DFT results

Ho₂O₂(CN₂) (#164) by HSE06 hybrid DFT (remark: 4f levels left out) -> calculated least direct gap 5.21 eV
(S8)3(AsI3) (R3m) by HSE06 hybrid DFT -> calculated least direct gap 3.23 eV, calculated band gap with spin-orbit coupling 2.90 eV, calculated least direct gap with spin-orbit coupling 3.15 eV; vs expt.: band gap = 2.31 eV
GaRhCl₆ (#5) by HSE06 hybrid DFT -> calculated least direct gap 3.55 eV, calculated band gap with spin-orbit coupling 3.47 eV
SrB₄O₇ (strontium tetraborate) (#31) by HSE06 hybrid DFT -> calculated least direct gap 9.59 eV, calculated band gap with spin-orbit coupling 9.22 eV; vs expt.: optical gap = 10.33 eV (orthorhombic Pmn21, optical absorption edge)
Li₂VHO₂ (#164) by r2SCAN meta-GGA -> calculated least direct gap 0.69 eV
Fr2NaFeF6 (Fm-3m) by r2SCAN+U -> calculated least direct gap 4.00 eV, calculated band gap with spin-orbit coupling 3.98 eV
PdTeO4 (C2/c) by HSE06 hybrid DFT -> calculated least direct gap 2.44 eV, calculated band gap with spin-orbit coupling 2.38 eV, calculated least direct gap with spin-orbit coupling 2.38 eV
Cs2Ag3Br5 (C2/m) by HSE06 hybrid DFT -> calculated least direct gap 3.33 eV, calculated band gap with spin-orbit coupling 3.15 eV
melilite-type Ca₂ZnGe₂O₇ by HSE06 hybrid DFT -> calculated least direct gap 4.91 eV, calculated band gap with spin-orbit coupling 4.91 eV
Fe₃OF₅ (#1) by HSE06 hybrid DFT -> calculated least direct gap 1.55 eV
Na3Y2CrO6 (C2/m) by HSE06 hybrid DFT -> calculated least direct gap 4.83 eV
RbCuSe₄ (#19) by HSE06 hybrid DFT -> calculated least direct gap 1.84 eV, calculated band gap with spin-orbit coupling 1.82 eV